DFT results

Task: estimate the PBEsol+D3(BJ) result for C$_{7}$H$_{3}$F$_{2}$N [P2$_{1}$/m].
Answer: volume 11.3 Å³/atom
When it is measured, the volume is 11.80 Å³/atom (172 K, diffraction).

Task: estimate the PET-OMat-S (machine-learned potential) result for Au$_{4}$B [R-3m] (-1.6% biaxial strain in the (0001) plane).
Answer: volume 16.5 Å³/atom

Q: What does r²SCAN give for PtCu [C2] (-3.6% biaxial strain in the (100) plane, other dimensions held)?
A: The mean distance to the nearest neighbour is 2.537 Å, the shortest distance from Cu to its first shell of neighbours is 2.524 Å and the longest distance from Cu to its first shell of neighbours is 2.708 Å.

Q: What does MN12-SX give for UAsSe [P4/nmm]?
A: The theoretical band gap is 0.00 eV.
When UAsSe (P4/nmm) is measured, the band gap is 0 eV (PbFCl type, metallic, no gap).